Simulation summary

Task: estimate the rev-vdW-DF2 result for a freestanding sheet of ordered W0.5Mo0.5Se2 (Pmmn) (1 layer).
Answer: calculated band gap 1.50 eV
When W0.5Mo0.5Se2 (monolayer, P63/mmc) is measured, the optical gap is 1.65 eV (monolayer, 12 K, photoluminescence).

Q: What does HSE06 give for Mg3Sn2SiN6 (P31m)?
A: The calculated band gap is 0.97 eV.

Task: estimate the r2SCAN result for the (001) orthorhombic BaI2 surface (Pnma) (5.3 Å film).
Answer: calculated band gap 4.65 eV

Task: estimate the PBE result for the (010) ordered Hf0.5Zr0.5H2 surface (C2/m) (5.3 Å film).
Answer: calculated band gap 0.00 eV

Task: estimate the r²SCAN+D3(BJ) result for the (100) surface plane of umangite (Cu3Se2) (12.5 Å film).
Answer: calculated band gap 0.00 eV

Q: What does PBE+rVV10L give for the (110) NbW2CrP2 surface (P4mm) (4.5 Å film) (remark: doubtful)?
A: The calculated band gap is 0.00 eV.

Task: estimate the PBE result for the (001) surface of CoPtGeSi (P21) (16.5 Å film).
Answer: calculated band gap 0.00 eV

Q: What does r²SCAN+rVV10 give for a freestanding sheet of ScVAs2Cl2 (Pm) (2 layers)?
A: The calculated band gap is 0.00 eV.

Q: What does revPBE+D3(BJ) give for wurtzite InN (P63mc)?
A: The calculated band gap is 0.00 eV.
When InN (P63mc) is measured, the band gap is 0.7 eV (approximate).

Q: What does LDA give for the (010) ordered Mg0.25Cd0.25Zn0.5S surface (Cm) (7.8 Å film)?
A: The calculated band gap is 2.37 eV.

Q: What does PBEsol0 give for the (100) Li3PS4 surface (I-42m) (13.9 Å film)?
A: The calculated band gap is 3.88 eV.

Q: What does r²SCAN+D4 give for trigonal Te?
A: The calculated band gap is 0.34 eV.
Measurements on it find a band gap of 0.32 eV (trigonal, quoted from earlier literature).

Task: estimate the HSE06@PBE result for the (110) RbAu surface (Pm-3m) (17.8 Å film).
Answer: calculated band gap 0.98 eV

Q: What does PBEsol give for the (100) HfZrC surface (Pmn21) (6.6 Å film)?
A: The calculated band gap is 0.00 eV.

Task: estimate the HSE06@PBE result for ordered Sn0.5Si0.5O2 (Pnc2).
Answer: calculated band gap 4.49 eV

Task: estimate the HSE06 result for Ba4TiFeTa2O12 (I4/mmm).
Answer: calculated band gap 0.00 eV

Task: estimate the PBE result for MoRuGe2 (P21).
Answer: calculated band gap 0.00 eV

Q: What does vdW-DF-cx give for the (11-20) TiRh surface (R-3m) (8.8 Å film)?
A: The calculated band gap is 0.00 eV.
In experiments on bulk TiRh (phase not stated), the band gap is 0 eV (a metal, no gap).

Q: What does HSE06@PBE give for a freestanding sheet of InGa5Se3Te2S?
A: The calculated band gap is 2.45 eV.

Q: What does HSE06@PBE give for the (010) ordered Ga0.5Al0.5N surface (Cm) (7.9 Å film)?
A: The calculated band gap is 3.36 eV.

Task: estimate the PW91 result for the (11-20) ordered MgS0.5Se0.5 surface (P3m1) (12.5 Å film).
Answer: calculated band gap 2.99 eV

Q: What does PBE give for a freestanding sheet of 2H-WTe2 (P63/mmc) (3 layers)?
A: The calculated band gap is 0.94 eV.
Experimentally, WTe2 (1T' monolayer, Pmn21) has a band gap of 0.06 eV (monolayer, film, ARPES).

Q: What does HSEsol give for a freestanding sheet of ordered TaSe1.25S0.75?
A: The calculated band gap is 0.00 eV.

Task: estimate the r²SCAN+rVV10+SOC result for ZrSnS2Se2 (P2/m).
Answer: calculated band gap 0.00 eV